compound  symmetry  case  experiment  method  remark  result
BTeF  R3m, no. 160  -  -  r2SCAN+rVV10  -  cell volume per atom 19.7 Å3/atom
ordered Mg₀.₅Hg₀.₅BeTe₂  P4̄2m, no. 111  -  -  GGA-PBEsol  -  cell volume per atom 27.4 Å3/atom
GeSc₂S₄  R3m, no. 160  -  -  rVV10  without LO-TO splitting  highest-frequency Γ mode without LO–TO splitting 349 cm-1
scheelite-type LaAsO₄  -  -  -  GGA-PBEsol  -  total (electronic + ionic) dielectric constant 15.5
AlB₃P₂As₂  P3m1, no. 156  +2% biaxial strain in the (0001) plane, other dimensions held  -  HSEsol  doubtful  computed Eg^dir 0.776 eV
LuRu₂  Fd3̄m, no. 227  -  -  MS2  -  average DOS within approximately ±0.2 eV of the Fermi level 1.014 states/eV per atom
Ca₂N₂S  C2/c, no. 15  -  -  GGA-PBEsol  -  formation energy from the elements -1.20 eV/atom
ordered In₀.₂₅Ga₀.₇₅Sb  Pm, no. 6  -  In0.25Ga0.75Sb (alloy, F-43m): band gap 0.5 eV (polycrystal, 300 K, electrical and optical)  HSE  -  computed band gap Eg 0.33 eV
MgNiAl₂  Cmcm, no. 63  -  -  r²SCAN  -  elastic-constant Debye temperature TD 484.9 K
ordered Cd₀.₅Mg₀.₅Te  P4/mmm, no. 123  -  -  DFT-LDA  -  cell volume per atom 25.7 Å3/atom
MgNiP  I4/mmm  -  -  GGA-PBEsol  without LO-TO splitting  highest-frequency Γ mode without LO–TO splitting 369 cm-1
BaZnGa₂Al  I4̄m2, no. 119  -  -  HSE  -  average DOS within approximately ±0.2 eV of the Fermi level 0.277 states/eV per atom
FeCoSn4  I422  -  -  DFT-LDA  -  cell volume per atom 17.6 Å3/atom
SnGe2Si5  Pmm2  -3.6% biaxial strain in the (100) plane, other dimensions held  -  GGA-PBEsol  without LO-TO splitting  highest-frequency Γ mode without LO–TO splitting 507 cm-1
SiS2  Pna21  -  SiS2 (bulk chain structure of edge-sharing tetrahedra, Ibam): highest zone-centre phonon 630 cm⁻¹ (Raman)  PET-OMAD-S (machine-learned potential)  without LO-TO splitting  highest-frequency Γ mode without LO–TO splitting 560 cm-1
PtAg  P6₃/mmc, no. 194  -  -  GGA-PBEsol  -  electrical resistivity at 300 K 4.2 μΩ-cm
TiCoIrAl  Pmmm, no. 47  on the lattice of TiCoNiAl  -  DFT-LDA  -  magnetic moment 0.00 Bohr magnetons per atom
Co₂GaGe  Fm3̄m, no. 225  +3% biaxial strain in the (001) plane  -  HSE  -  average DOS within approximately ±0.2 eV of the Fermi level 0.271 states/eV per atom; spin polarization P close to the Fermi level -24.39 %; highest spin moment of any atom 1.123 Bohr magnetons; energy relative to the unstrained structure 17.22 meV atom⁻¹; average of the two in-plane principal stresses (tension taken as positive) 7.239 GPa
Hf₂MoPd  P4/mmm, no. 123  -  -  GGA-PBEsol  -  orientationally averaged ρλ figure of merit 11.62 10⁻¹⁶ Ω m²; ρλ perpendicular to the c-axis 10.13 10⁻¹⁶ Ω m²; ρλ product along [001] 16.46 10⁻¹⁶ Ω m²; Poisson's ratio (Hill) 0.331; longitudinal wave speed cL in a polycrystal 4.413 km s⁻¹; polycrystalline transverse sound velocity 2.221 km s⁻¹
TlCu₂Bi  Pmmn, no. 59  -  -  r2SCAN+SOC  -  computed band gap Eg 0.00 eV
TaV₅Rh₂  P4̄m2, no. 115  -  -  HSE  doubtful: it includes the strain energy of another functional's geometry  formation energy from the elements -0.41 eV/atom
K₃AgZn₂Se₄  Cm, no. 8  -  -  GGA-PBEsol  doubtful  harmonic average of the effective mass of holes over crystal directions 6.248 m0
CSi₇  I4̄2m, no. 121  -  -  r²SCAN  -  ρ_calc 2.527 g/cm³; mean NN distance 2.096 angstrom; unit cell dimension a 5.173 angstrom; lattice parameter c 10.24 angstrom; average C-site bond length (4 nearest neighbors) 1.947 angstrom
MnNi3  R-3m  -  MnNi3 (Pm-3m): ordered moment 3.18 μB (powder, for Mn, ordered, W = 0.905, neutron diffraction)  LDA (VWN)  -  average DOS within approximately ±0.4 eV of the Fermi level 1.287 states/eV per atom; spin polarization P close to the Fermi level 19.59 %; highest spin moment of any atom 2.981 Bohr magnetons